Simulation summary

Crystal & Symmetry & System & Method & Result & experimental value \\
\hline
K2AgBi & Cmcm & - & DFT-HSE06 & calculated minimum direct band gap 1.56 eV & - \\
ZnSn(BO₃)₂ & #148 & - & DFT-HSE06 & calculated minimum direct band gap 5.58 eV; theoretical density 5.18 g/cm³; energy above the convex hull of competing phases 25 meV/atom & - \\
BaZn(SeO₃)₂ & #19 & - & r2SCANh & calculated minimum direct band gap 5.24 eV; theoretical density 4.67 g/cm³; energy above the convex hull of competing phases 48 meV/atom & - \\
Li₂CuTaSe₄ & #28 & - & DFT-HSE06 & calculated minimum direct band gap 2.95 eV & - \\
SrLa₂O₃(O₂) & #194 & - & DFT-r2SCAN & calculated minimum direct band gap 3.83 eV & - \\
Na₂HfTeO₆ & #14 & - & DFT-HSE06 & calculated minimum direct band gap 4.96 eV; theoretical density 6.32 g/cm³; energy above the convex hull of competing phases -24 meV/atom & - \\
RhPSe & #29 & - & DFT-PBE & calculated minimum direct band gap 1.43 eV & - \\
LiF & - & - & PBE0 & calculated minimum direct band gap 12.29 eV; theoretical density 2.67 g/cm³ & band gap 14.2 eV (single crystal, direct), density 2.6 g/cm³ (single crystal, 293 K) \\
alpha-MoCl₃ & - & - & r2SCAN+rVV10 & calculated minimum direct band gap 2.11 eV & - \\
Lu2Zr3O9 & C2 & - & DFT-HSE06 & calculated minimum direct band gap 5.75 eV & - \\
CsHgCl & #194 & - & DFT-HSE06 & calculated minimum direct band gap 2.71 eV & - \\
Rb3VSe4 & I-43m & - & DFT-HSE06 & calculated minimum direct band gap 2.11 eV & - \\
SrGa₂Te₄ & #97 & - & DFT-HSE06 & calculated minimum direct band gap 1.37 eV & SrGa2Te4 (I4/mcm): band gap 0.93 eV (powder, 295 K, diffuse reflectance) \\
BaHI & #129 & - & DFT-HSE06 & calculated minimum direct band gap 3.67 eV & - \\
LiNbO3-type ZnGeO₃ & - & - & DFT-HSE06 & calculated minimum direct band gap 3.72 eV; theoretical density 6.53 g/cm³; energy above the convex hull of competing phases 110 meV/atom & - \\
TlMnFeS₃ & #20 & - & DFT-r2SCAN & calculated minimum direct band gap 0.88 eV & - \\
Li₂TiSiO₅ & #2 & treated as non-magnetic & r2SCAN+U & calculated minimum direct band gap 4.35 eV & - \\
CaCo2O4 & P21/m & - & DFT-HSE06 & calculated minimum direct band gap 4.16 eV & - \\
TlTe & #194 & - & DFT-HSE06 & calculated minimum direct band gap 1.37 eV & - \\
KAuCl₃ & #139 & - & HSEsol & calculated minimum direct band gap 1.26 eV; calculated band gap with SOC 1.19 eV; theoretical density 4.01 g/cm³; energy above the convex hull of competing phases 37 meV/atom & - \\
delafossite CuBO₂ & - & - & DFT-HSE06 & calculated minimum direct band gap 3.30 eV & - \\
CsAlI₄ & #14 & - & HSEsol & calculated minimum direct band gap 4.74 eV; theoretical density 3.80 g/cm³; energy above the convex hull of competing phases -97 meV/atom & - \\
TaSbO₃ & #216 & - & DFT-HSE06 & calculated minimum direct band gap 1.34 eV & - \\
marcasite-type RuTe₂ & - & - & DFT-HSE06 & calculated minimum direct band gap 1.72 eV & - \\
CuZnBS3 & C2221 & - & DFT-HSE06 & calculated minimum direct band gap 3.41 eV; theoretical density 4.08 g/cm³; energy above the convex hull of competing phases 29 meV/atom & - \\
Li₅CuAs₂ & #51 & - & DFT-HSE06 & calculated minimum direct band gap 1.45 eV & - \\
T′-La2PdO4 & I4/mmm & - & DFT-HSE06 & calculated minimum direct band gap 1.45 eV; theoretical density 7.22 g/cm³; energy above the convex hull of competing phases 41 meV/atom & density 7.177 g/cm³ (powder, X-ray) \\
Sr₂CaTeO₆ & #225 & - & DFT-HSE06 & calculated minimum direct band gap 5.32 eV & - \\
Mn₂SiO₄ & #63 & - & DFT-r2SCAN & calculated minimum direct band gap 2.41 eV & - \\
RbCaHfF7 & Cmcm & - & DFT-HSE06 & calculated minimum direct band gap 8.85 eV; theoretical density 4.38 g/cm³; energy above the convex hull of competing phases -16 meV/atom & - \\
LiPbF₃ & #62 & - & DFT-HSE06 & calculated minimum direct band gap 5.41 eV & - \\
NaCuTe & #216 & - & DFT-HSE06 & calculated minimum direct band gap 1.69 eV & - \\